First-principles data

PET-MAD-S 1.6+D3(BJ) (machine-learned potential) gives CdB2C8N8 [P-3m1] a compression modulus of 16 GPa.
PET-MAD-S 1.6 (machine-learned potential) gives cubic PbCsBr3 a compression modulus of 20 GPa. Experiment gives PbCsBr3 (orthorhombic perovskite, Pnma) a bulk modulus of 17.5 GPa (300 K, high-pressure synchrotron powder XRD).
PBEsol gives Al8PAs3Sb4 [C2] a compression modulus of 64 GPa.
Stillinger-Weber (force field) gives Zn4Hg4Se7Te [P3m1] a compression modulus of 59 GPa.
MACE-MPA-0 (machine-learned potential) predicts that BaGe2 [P6/mmm] has a compression modulus of 43 GPa.
r2SCAN predicts that Y4AsSb2Se [P2/m] has a compression modulus of 72 GPa.
PBEsol gives InTi7N2 [Fm-3m] a compression modulus of 172 GPa.
PET-OMAD-S (machine-learned potential) predicts that BeRbSb [P6_3/mmc] has a compression modulus of 32 GPa.
MACE-MPA-0 (machine-learned potential) predicts that Al2ScY5O2 [Amm2] has a compression modulus of 71 GPa.
MACE-MPA-0 (machine-learned potential) gives Mo2CsScO8 [P-3m1] a compression modulus of 23 GPa.
PET-MAD-S 1.6 (machine-learned potential) predicts that CdZnSn4Pb2Te8 [Fmmm] has a compression modulus of 39 GPa.
PBEsol gives TiZrSc6O2 [Cm] (in the Sc6HfZrO2 lattice) a compression modulus of 84 GPa.
rev-vdW-DF2 predicts that SrAg2Te2 [I4/mmm] has a compression modulus of 46 GPa.
PBEsol gives HgLiTlTe2 [I-4m2] a compression modulus of 29 GPa.
HSE06+D3 predicts that ScSCl [Pmmn] has a compression modulus of 27 GPa.
PET-OMAD-S (machine-learned potential) predicts that Al3In3P2Bi3Sb [Pmm2] has a compression modulus of 48 GPa.
PET-OMAD-S (machine-learned potential) gives Ga2In2PAs3 [F-43m] a compression modulus of 60 GPa.
PET-OMat-S (machine-learned potential) predicts that In5AgSeS7 [R3m] has a compression modulus of 58 GPa.
EAM (force field) predicts that Mg2PdAl [P63/mmc] has a compression modulus of 61 GPa.
SevenNet-0 (machine-learned potential) predicts that Mg4CdO5 [I4/mmm] has a compression modulus of 154 GPa.
MACE-MPA-0 (machine-learned potential) gives Sn7Si2C3 [Cm] a compression modulus of 80 GPa.
PBEsol gives Zn3Cd2S2Se3 [Imm2] a compression modulus of 64 GPa.
PET-OMat-S (machine-learned potential) gives ScRbTe2 [R-3m] a compression modulus of 29 GPa.
r2SCAN gives GaRu3 [Pm-3m] a compression modulus of 262 GPa.
PET-OMAD-S (machine-learned potential) predicts that Au2PtMg3 [P4/mmm] has a compression modulus of 96 GPa.
rVV10 gives Sc2Pb2S3Po2 [P-3m1] a compression modulus of 38 GPa.
PBEsol predicts that Pd2Cu3In2 [C2/m] has a compression modulus of 140 GPa.
r2SCAN predicts that Al2MnGeO6 [R3] has a compression modulus of 222 GPa.
r2SCAN gives GaCu2Ti [Fm-3m] a compression modulus of 150 GPa.
PET-OMat-S (machine-learned potential) gives Co6PtMo [P4/mmm] a compression modulus of 164 GPa.
PET-OMAD-S+D3(BJ) (machine-learned potential) predicts that AlGaN2 [C2/m] has a compression modulus of 134 GPa.
PET-OMat-S+D3(BJ) (machine-learned potential) predicts that MgSc2S4 [R-3m] has a compression modulus of 35 GPa.